formula & symmetry & system & method & remark & result & measured \\
\hline
Ir$_2$TaZrSi$_2$ & Pmn2$_1$ & neutral Si$_\text{Ir}$ defect (site 2 of 2), 24-atom cell, from the pure elements & PBEsol & - & formation energy 1.8 eV & - \\
ZrHfC$_2$ & R$\bar{3}$m & Cl$_\text{C}$ defect, 1 in 32 & r2SCAN+rVV10 & doubtful & substitution energy 0.3 eV & - \\
GeSi$_3$ & Pmn2$_1$ & neutral V$_\text{Ge}$ defect, under +1.5% of biaxial strain in the (001) plane, 32-atom cell & PBEsol & - & mean outward shift of the defect site's first shell of neighbours -0.209 Å; largest shift of a host atom 0.252 Å & - \\
orthorhombic ZnSiN2 & Pna21 & - & PBE+D3(BJ) & - & calculated band gap 3.2 eV & - \\
PdCoSi$_2$ (100) & P2$_1$ & 13.9 Å film & PBEsol & doubtful: it includes the strain energy of another functional's geometry & surface energy 1.2 J/m² & - \\
B2 ruthenium monosilicide (110) & - & 10.3 Å film & PET-OMat-S (machine-learned potential) & - & surface energy 1.5 J/m² & - \\
Ta$_5$Ge$_3$ & Fmmm & neutral V$_\text{Ta}$ defect (4-fold site), 32-atom cell & PBEsol & - & density of states within about 0.4 eV of the Fermi level 0.382 states/eV per atom & - \\
Al$_2$GaN$_3$ & Cmc2$_1$ & neutral V$_\text{N}$ defect (site 2 of 3), 48-atom cell & PBEsol & - & calculated widest gap near the Fermi level 2.458 eV; calculated gap between filled and empty levels 0.234 eV & Al2GaN3 (alloy, P63mc): band gap = 4.87 eV (film, optical transmittance and reflectance) \\
ScTaO4 & I-4m2 & (100) surface, 3.9 Å film & PBEsol & - & ionization potential 7.4 eV & - \\
B2 AgSc (110) & Pm$\bar{3}$m & 12.2 Å film & PW91 & - & density of states within about 0.2 eV of the Fermi level 1.042 states/eV per atom & - \\
ferroelectric lithium niobate & - & - & PBE & - & lattice constant a 5.190 Å; lattice constant c 14.02 Å & a = 5.15, c = 13.863 Å (ferroelectric, single crystal, 298 K) \\
rock-salt HfN & Fm-3m & Se substituting for N, 1 in 16 & r²SCAN & - & lattice constant a 4.579 Å; mean distance from the doped site to its 6 nearest neighbours 2.513 Å; change in volume per atom 4.533 % & - \\
rock-salt tin telluride & Fm$\bar{3}$m & neutral V$_\text{Sn}$ defect, 32-atom cell, Sn-rich & LDA & doubtful: it includes the strain energy of another functional's geometry & formation energy 1.3 eV & - \\
TiN & P63/mmc & (10-10) surface, 5.0 Å film & PBEsol & - & surface energy 2.4 J/m² & - \\
hexagonal perovskite Ru$_2$Ba$_3$NaO$_9$ & - & La$_\text{Ba}$ defect (site 1 of 2), 1 in 6 & LDA & not the ground state & calculated gap between filled and empty levels 0.000 eV & - \\
InNi$_2$Sb & Pmn2$_1$ & - & PBE & - & density of states within about 0.2 eV of the Fermi level 0.385 states/eV per atom & - \\
CdCaF$_4$ & R$\bar{3}$m & Au$_\text{Ca}$ defect, 1 in 4 & WC & - & net spin moment of the cell 1 μB; largest spin moment on one atom 0.598 μB & - \\
CoRh & R$\bar{3}$m & - & PBEsol & - & net magnetic moment 1.1 μB per atom & - \\
Ge$_3$C & R3m & - & PBEsol & - & density of states within about 0.4 eV of the Fermi level 0.169 states/eV per atom & - \\
gamma-TiAl & P4/mmm & - & PBE & - & density of states within about 0.4 eV of the Fermi level 0.893 states/eV per atom; Drude plasma energy (mean over directions) 4.843 eV; Drude plasma energy (in the basal plane) 5.028 eV; Drude plasma energy (along c) 4.449 eV; resistivity times mean free path, ρλ (mean over directions) 8.824 10⁻¹⁶ Ω m²; resistivity times mean free path, ρλ (in the basal plane) 8.131 10⁻¹⁶ Ω m² & - \\
Sc2GaAlO6 & R3 & neutral Al vacancy, 40-atom cell & PBEsol & - & mean outward shift of the defect site's first shell of neighbours 0.229 Å; largest shift of a host atom 0.288 Å & - \\
α-molybdenum ditelluride & - & 2D sheet, 1 layer & LDA & - & hole mass (harmonic mean over directions) 0.701 m_e & - \\
SiCO$_4$ & C222$_1$ & Ga$_\text{C}$ defect, 1 in 4 & vdW-DF-cx & doubtful: it includes the strain energy of another functional's geometry & substitution energy 0.3 eV & - \\
Fe (iron) & Im$\bar{3}$m & (001) slab, 13.8 Å film & PBEsol & - & work function 3.6 eV & work function = 4.67 eV ((001) face) \\
Ge$_2$SSe & P2$_1$/m & 2D sheet, 1 layer & HSE06@PBE & - & calculated smallest direct gap 1.880 eV & bulk Ge2SSe (alloy, Pnma): smallest direct gap = 1.38 eV (polarised absorption and photoreflectance) \\
Ta$_2$ZrHfSe$_8$ & - & 2D sheet & r²SCAN & - & work function 4.9 eV & - \\
tetragonal gamma-lithium aluminate (001) & - & 9.4 Å film & SevenNet-l3i5 (machine-learned potential) & - & surface energy 1.6 J/m² & - \\
Pb3Se2Te & P21/m & (010) surface, 4.4 Å film & HSE06@PBE & - & ionization potential 5.1 eV & - \\
WMoN2 & Pmm2 & (110) surface, 7.0 Å film & LDA & - & work function 3.8 eV & - \\
defect chalcopyrite zinc thiogallate & - & neutral V$_\text{Ga}$ defect (site 2 of 2), 35-atom cell & PBEsol & - & calculated widest gap near the Fermi level 2.049 eV; calculated gap between filled and empty levels 0.074 eV & - \\
LiSi2N3 & Cmc21 & (110) surface, 4.6 Å film & WC & - & ionization potential 5.2 eV & - \\
NbSeBr & F$\bar{4}$3m & - & PBEsol & - & lattice constant a 10.30 Å; density 6.118 g/cm³; mean distance to the nearest neighbour 2.605 Å; shortest distance between two atoms 2.513 Å & - \\